Simulation summary

* monoclinic Li2ZrO3 (C2/c), -3% biaxial strain in the (001) plane: DFT (PBE) a-axis lattice constant 5.283 Å, unit-cell edge length b 8.804 Å, cell length c 5.451 Å, calculated density 4.293 g cm⁻³, mean NN distance 2.068 Å, shortest bond length from Li to its first coordination sphere 2.049 Å [observed: Li2ZrO3 (C2/c): a = 5.422, b = 9.022, c = 5.419 Å (neutron powder diffraction, on the paper's own axes); unstrained Li2ZrO3 (C2/c): density 4150 kg/m³ (298 K, theoretical density)]
* Ge3Br2I4 (P-3m1), +2% biaxial strain in the (0001) plane: GW (G₀W₀@PBEsol) calculated E_gap 2.09 eV
* Al4Sb3As (No. 38), biaxial ε∥ = +0.8%, (001) plane: PBE+D3 volume 28.3 Å³ per atom
* MgHgSeTe (No. 160): r2SCAN meta-GGA lowest zone-centre optic mode frequency (negative when imaginary) 32.56 cm-1
* CuPt-ordered GaAlAs2 (R3m), -4.5% uniaxial strain along [0001], other dimensions held: GFN1-xTB (tight binding) (remark: without LO-TO splitting) highest-frequency Γ mode without LO–TO splitting 355 cm-1
* antiperovskite Na3OI, biaxial ε∥ = +1.2%, (001) plane: r2SCAN meta-GGA calculated E_gap 2.48 eV
* KLiHI (No. 99): DFT-LDA calculated E_gap 3.60 eV
* Li2TaNbO6 (No. 146), uniaxially strained by -0.8% along [0001]: DFT (PBE) calculated E_gap 3.51 eV
* Ni2GeSi (P21), -1.2% biaxial strain in the (001) plane: DFT (PBEsol) mean density of states in a window of roughly ±0.2 eV centred on EF 0.370 states/eV per atom, total energy per atom referenced to zero strain 1.595 meV/atom, ⟨σ∥⟩ (tension positive) -1.689 GPa
* Pd2AuLi (No. 225): DFT-LDA calculated density 12.00 g cm⁻³, mean NN distance 2.656 Å, a-axis lattice constant 6.133 Å, mean distance d_avg of the 8 nearest atoms from the Li site 2.656 Å
* cubic perovskite PbTiO3: DFT-LDA calculated E_gap 1.59 eV
* ZrTi3Mo4Si8 (No. 5), -2.25% uniaxial deformation along [100], cell otherwise fixed: MACE-MPA-0 (machine-learned potential) (remark: doubtful: it relaxed to a cell whose proportions differ from the given one's by over 8%) total energy per atom referenced to zero strain 3.699 meV/atom, stress along the uniaxial loading direction (positive for tension) -3.349 GPa
* TiNbO4 (P21/c), on the lattice of AlNbO4: DFT (PBE) (remark: doubtful) mean density of states in a window of roughly ±0.4 eV centred on EF 0.511 states/eV per atom, DOS spin polarization near EF 36.48 %
* NbW2C3 (No. 187), P3m1 site ordering, fraction of unlike pairs = 33%: DFT (PBEsol) (remark: doubtful: the cells may differ in a second way, such as a distortion that only some of them made, so their differences needn't come from the stated change) energy per atom referenced to the P3m1-ordered phase with 17% unlike pairs -450.8 meV/atom
* BiGaAsSb (No. 160): DFT (PBE) volume 26.2 Å³ per atom
* FeAgGa2 (No. 38): MACE-MPA-0 (machine-learned potential) G_VRH 23.77 GPa, Young's modulus (Voigt–Reuss–Hill average) 65.36 GPa, polycrystalline Poisson's ratio ν (Hill average) 0.375, aggregate compressional wave velocity VP 3.812 km s⁻¹, S-wave velocity of the polycrystalline material 1.707 km s⁻¹, Debye temperature from elastic constants 230.3 K
* Na2In2GeS6 (Cc), +0.75% uniaxial strain along [100]: DFT (PBE) calculated smallest direct gap 2.236 eV [observed: unstrained Na2In2GeS6 (Cc): band gap 3.17 eV (powder, 298 K, UV-vis diffuse reflectance)]
* Hf2ZrMoN4 (No. 10): DFT (PBEsol) volume 11.1 Å³ per atom
* SiGe3O8 (C2), +2% uniaxial strain along [010]: PET-OMAD-S (machine-learned potential) total energy per atom referenced to zero strain 0.617 meV/atom, stress along the uniaxial loading direction (positive for tension) 0.719 GPa
* Ni (Fm-3m): DFT (PBEsol) mean density of states in a window of roughly ±0.2 eV centred on EF 1.618 states/eV per atom, mean Fermi velocity ⟨vF⟩ 2.964 10⁵ m/s, DOS spin polarization near EF -79.58 %, G_VRH 111.7 GPa, Young's modulus (Voigt–Reuss–Hill average) 288.7 GPa, elastic tensor component C11 325.3 GPa [observed: shear modulus 73 GPa (approximate, sample dependent), Young's modulus 200 GPa (fcc, 298 K), C11 250 GPa (single crystal, 298 K, demagnetised)]
* Zr2TiN3 (No. 164), biaxial ε∥ = -1%, (0001) plane: DFT (PBE) mean density of states in a window of roughly ±0.2 eV centred on EF 0.340 states/eV per atom
* ScGaAl2O6 (R3), +1.5% biaxial strain in the (0001) plane: DFT (PBEsol) total energy per atom referenced to zero strain 5.870 meV/atom, ⟨σ∥⟩ (tension positive) 6.430 GPa
* CrNb3C2N2 (No. 187): MACE-MPA-0 (machine-learned potential) (remark: not the ground state) lowest zone-centre optic mode frequency (negative when imaginary) -80.39 cm-1
* Cu5Co3 (No. 229): EAM (force field) (remark: without LO-TO splitting) highest-frequency Γ mode without LO–TO splitting 277 cm-1